Calculated properties

Within PBE0@PBE, the (100) surface of BPS4 (boron thiophosphate) [I-4] (t_film = 13.2 Å) is found to have a calculated Eg (direct) of 4.032 eV. Measurements on bulk BPS4 (alloy, Ibam) find a band gap of 3.3 eV (UV-vis-NIR spectroscopy). Within LDA, MoWSTe3 [P3m1] is found to have a calculated E_gap (HOMO-LUMO) of 0.122 eV.